RhNi2Ag3 (P4/mmm), on the lattice of RhNi2Zn3 by LDA -> magnetic moment per atom 0.1 μ_B/atom
Cu3Au-type HfIr3 by PET-OMAD-S (machine-learned potential) (remark: without LO-TO splitting) -> top zone-centre optical mode 177 1/cm
Na2AgAuTe2 (P-6m2) by HSE06 -> cell volume per atom 27 Å³ per atom
As2Se3 (arsenic selenide) (C2/m), -1.5% [010] uniaxial strain by r2SCAN+D3(BJ) -> unit-cell edge length a 13.69 Å, length of lattice vector b 3.675 Å, unit-cell edge length c 9.563 Å, mass per unit volume 5.356 g/cm³, mean nearest-neighbour (NN) spacing 2.475 Å, min. As–1NN distance 2.415 Å [expt.: As2Se3 (C2/m): a = 13.37, b = 3.73, c = 9.31 Å (powder, diffraction, on the paper's own axes); unstrained As2Se3 (amorphous, glass): density 4.64 g/cm³]
Nb2WTiC4 (Cm) by PBEsol -> K0 292 GPa
Ga2CS (I-42d), (100) plane strained biaxially by -3.6% by r²SCAN -> mass per unit volume 5.039 g/cm³, εzz (z normal to the (100) plane) 3.130 %
ordered Sn0.1Si0.3Ge0.6 (Cm), +2.25% shear, axes [010] and [100] by HSE06 -> calculated electronic band gap 0.8 eV
Zr4PdAu (Cmmm) by r2SCAN+SOC -> formation energy per atom -0.5 eV/atom
BeCdZn3Se5 (Imm2) by optPBE-vdW -> calculated electronic band gap 1.1 eV
Zr2Al3Ge (Pmm2) by r²SCAN -> mass per unit volume 5.143 g/cm³, mean nearest-neighbour (NN) spacing 2.610 Å, unit-cell edge length a 3.499 Å, length of lattice vector b 4.250 Å, unit-cell edge length c 7.295 Å, mean Al-site bond distance (CN = 3) 2.445 Å
CdI2-type SiS2 (P-3m1) by r2SCAN+D3(BJ) -> lowest Γ-point phonon frequency excluding acoustic modes (imaginary reported as negative) 241.5 1/cm, isotropic average of the lattice thermal conductivity tensor at 300 K 25.59 W/(m K), lattice thermal conductivity perpendicular to the c axis at 300 K 37.04 W/(m K), phonon thermal conductivity along the c-axis at 300 K 2.701 W/(m K), κl,avg (300 K, no isotope scattering) 25.96 W/(m K)
PbMnBr2I2 (C2/m), in the PbCdBr2I2 lattice by rVV10 -> largest local magnetic moment (spin contribution) 4.500 μB
PdCu7 (Fm-3m) by r²SCAN -> electron-phonon interaction constant lambda 0.100, conduction-electron mean free path at 300 K 44.20 nm
half-Heusler LiAlSn (F-43m) by AM05 -> formation energy per atom -0.1 eV/atom
Rb2CrCl4 (dirubidium tetrachlorochromate) (I4/mmm) by r2SCAN+rVV10 -> average DOS within approximately ±0.2 eV of the Fermi level 0.118 states/eV per atom, spin polarization ratio near the Fermi energy 100 %, largest local magnetic moment (spin contribution) 3.640 μB [expt.: ordered moment 3.8 μB (K2NiF4 type, for Cr, 4.3 K, neutron scattering)]
MgZnO2 (P-4m2), -3% biaxial strain in the (001) plane by PBEsol -> ΔE vs. the undeformed cell 7.728 meV per atom, average of the two in-plane principal stresses (tension taken as positive) -3.406 GPa
CdZn4S3Se2 (R3m) by PBEsol -> calculated electronic band gap 1.2 eV
GeH3Cl (germyl chloride) (Cmc21), P = 4 GPa by PBEsol+D3(BJ)+SOC -> calculated electronic band gap 4.0 eV
ordered SrSe0.5Te0.5 (R-3m) by WC -> calculated smallest direct gap 2.233 eV
In3Ga (Pm-3m), on the lattice of In3Sn by HSE06 (remark: doubtful) -> average DOS within approximately ±0.2 eV of the Fermi level 0.527 states/eV per atom, average vF 11.72 10⁵ m/s
MgTe (R3m) by r²SCAN (remark: doubtful: two programs disagree under PBEsol; without LO-TO splitting) -> top zone-centre optical mode 272 1/cm
Ba3Ta2O8 (R-3m) by LDA -> calculated electronic band gap 4.3 eV
GeC2O4 (C2/c) by r2SCAN+rVV10 -> lowest Γ-point phonon frequency excluding acoustic modes (imaginary reported as negative) 76.25 1/cm
Al2Si2O7 (C2/m) by LDA (remark: doubtful: it includes the strain energy of another functional's geometry) -> formation energy per atom -3.3 eV/atom [expt.: Al2Si2O7 (metakaolinite): formation enthalpy -792.7 kcal/mol (298 K)]
ilmenite LN by PBEsol+DMFT -> calculated electronic band gap 5.0 eV [expt.: LiNbO3 (R3c): optical gap 3.79 eV]
Ca4MgTe5 (Immm), (001) plane strained biaxially by -1% by PBEsol -> static dielectric constant 16
Cd4HgSeTe4 (R3m) by r²SCAN -> lowest Γ-point phonon frequency excluding acoustic modes (imaginary reported as negative) 18.07 1/cm, isotropic average of the lattice thermal conductivity tensor at 300 K 1.752 W/(m K), lattice thermal conductivity perpendicular to the c axis at 300 K 1.986 W/(m K), κl,avg (300 K, no isotope scattering) 1.767 W/(m K)
Ba2AlTaO6 (barium aluminum tantalate) (Fm-3m), P = 4 GPa by PBEsol -> cell volume per atom 12 Å³ per atom
ordered TaSi0.5Ge0.5 (P2/m) by HSE06 -> calculated electronic band gap 0.0 eV
MgHg3SeTe3 (R3m) by HSE06 -> calculated smallest direct gap 0.203 eV
CClN (Pmmn) by G0W0+BSE (remark: doubtful: the result may have an error that comes from the set-up or the analysis) -> binding energy of the lowest zero-momentum exciton 3.668 eV, energy of the lowest optically active exciton 6.325 eV
CaCu3B2 (P6/mmm) by LDA -> cell volume per atom 11 Å³ per atom